Simulation summary

According to PBE, tetragonal ordered Pt$_{3}$Sb$_{0.5}$As$_{0.5}$ in P4/nmm (2 + 2 superlattice) has a volume of 16.8 Å3/atom.
According to PET-OMat-S (machine-learned potential), trigonal Al$_{2}$C$_{2}$Cr$_{2}$MoNb in P3m1 (1 + 1 superlattice) has a volume of 12.7 Å3/atom.
At the PET-OMAD-S (machine-learned potential) level, orthorhombic ordered Mo$_{0.5}$W$_{0.5}$Si$_{2}$ in Pmmn (2 + 2 superlattice) shows a volume of 13.3 Å3/atom.
At the PBE level, CoCuAl2 in P4/mmm shows a volume of 12.5 Å3/atom.
At the r2SCAN level, monoclinic CHf$_{2}$N$_{3}$Zr$_{2}$ in Cm (4 + 4 superlattice) shows a volume of 12.0 Å3/atom.
According to PET-OMat-S (machine-learned potential), Ga4PAsSb2 in Cm has a volume of 26.1 Å3/atom.
At the PBEsol level, trigonal ordered Cd$_{0.5}$Zn$_{0.5}$Se$_{0.5}$Te$_{0.5}$ in P3m1 shows a volume of 27.9 Å3/atom.
According to PET-OMAD-S (machine-learned potential), orthorhombic CuGaSSe in I2$_{1}$2$_{1}$2$_{1}$ (1 + 1 superlattice) has a volume of 19.8 Å3/atom.
According to LDA, tetragonal ordered Mg$_{0.25}$Cd$_{0.25}$Zn$_{0.5}$O in P-4m2 (1 + 1 superlattice) has a volume of 12.4 Å3/atom.
At the PBE+D3 level, trigonal Al$_{3}$AsSb$_{2}$ in P3m1 shows a volume of 27.6 Å3/atom.
According to PBE, cubic AgBiLi$_{2}$ in Fm-3m (remark: doubtful: the cell's symmetry or starting geometry may have kept it from a lower structure) has a volume of 19.1 Å3/atom. In experiments on AgBiLi2 (F-43m), the volume is 19.10 Å³/atom (diffraction).
According to PBE+D3(BJ), trigonal ZrS$_{2}$ (zirconium(IV) sulfide) in P-3m1 has a volume of 21.8 Å3/atom.
According to LDA, PtNiGe2 in Pmc21 has a volume of 14.4 Å3/atom.
At the MACE-MPA-0 (machine-learned potential) level, tetragonal ordered Mg$_{0.5}$Cd$_{0.5}$SiAs$_{2}$ in I-4 shows a volume of 24.4 Å3/atom.
According to EAM (force field), AlFe2 in Fd-3m has a volume of 13.7 Å3/atom.
According to MACE-MPA-0 (machine-learned potential), orthorhombic Nb$_{2}$Si$_{4}$TiV in Pmm2 (remark: doubtful: it relaxed to a cell whose proportions differ from the given one's by over 8%) has a volume of 14.9 Å3/atom.